With BEEF-vdW, we obtain for substitutional iridium on the iron site in L12 FePd3 (1 in 8) a substitution energy of 1.07 eV.
Calculations on a (100)-oriented surface of tetragonal Cu1 Mg6 Zn1 (space group I4/mmm) (11.0 Å film) with HSE yield a calculated bandgap of 0.00 eV.
Calculations on a (010)-oriented surface of monoclinic Ag1 La8 Sn2 (space group C2/m) (8.0 Å film) with r²SCAN yield a calculated bandgap of 0.00 eV.
With r²SCAN, we obtain for cubic Cr5 Mg1 Te8 (space group F-43m) an average DOS within approximately ±0.4 eV of the Fermi level of 0.258 states/eV per atom, a spin polarization near the Fermi level of 88.81 % and a largest on-site spin moment of 3.871 μ_B.
In experiments on Cd2 Se3 Zn1 (alloy, P63mc), the band gap is 1.99 eV (295 K, photoluminescence). With GW (G₀W₀@r2SCAN), we obtain for trigonal Cd2 Se3 Zn1 (space group P31m) a calculated bandgap of 1.81 eV.
Calculations on a (11-20)-oriented surface of trigonal Ir7 Rh2 (space group P-31m) (9.4 Å film) with HSE yield an average DOS within approximately ±0.2 eV of the Fermi level of 0.823 states/eV per atom.
Calculations on Na2Li2PbSb2 (space group R-3m) with HSE yield a calculated smallest valence-to-conduction band gap at the same k-point of 1.319 eV and a mh* (harmonic average over directions) of 0.422 m₀.
With r²SCAN, we obtain for a (001)-oriented surface of orthorhombic Mg2 Rh1 Sr1 (space group Cmcm) (8.0 Å film) an average DOS within approximately ±0.2 eV of the Fermi level of 0.538 states/eV per atom.
Calculations on a (10-10)-oriented surface of hexagonal La3 Ni1 Pt2 Sn3 (space group P-62m) (13.1 Å film) with r2SCAN+rVV10 yield an average DOS within approximately ±0.2 eV of the Fermi level of 0.481 states/eV per atom.
With r²SCAN, we obtain for a neutral interstitial nitrogen atom in tetragonal Mn1 Pt9 Sc2 (space group P4/mmm) (24-atom cell, from the pure elements) (remark: doubtful: it includes the strain energy of another functional's geometry) an energy of formation of 2.59 eV.
Calculations on orthorhombic Bi2 Cs1 Pt1 Rb1 (space group Cmcm) with r²SCAN yield an E_f of -0.48 eV atom⁻¹.
With WC, we obtain for cubic Ge4 N8 Si1 Sn1 (space group F-43m) a calculated widest DOS gap near the Fermi level EF of 1.997 eV and a calculated HOMO-LUMO gap of 1.997 eV.
Calculations on monoclinic Cu2 Sb2 Se5 (space group C2/m) with LDA yield an average DOS within approximately ±0.2 eV of the Fermi level of 0.555 states/eV per atom.
Calculations on the (11-20) surface of Hf2GaC (space group P63/mmc) (4.9 Å film) with HSE yield a workfunction of 3.52 eV.
With sX-LDA, we obtain for rhombohedral Pb1 Te2 Zn1 (space group R3m) (remark: doubtful) a me* of 0.32 m₀.
With r2SCAN+D3(BJ), we obtain for substitutional chlorine on the iodine site (site 2 of 2) in β-bismuth(I) iodide (1 in 12) a cell length a of 14.91 angstrom, a unit cell dimension b of 4.352 angstrom, a lattice parameter c of 10.62 angstrom, an average nearest-neighbor distance at the 2-coordinate dopant site of 2.807 angstrom and a relative change in volume per atom of -1.318 %.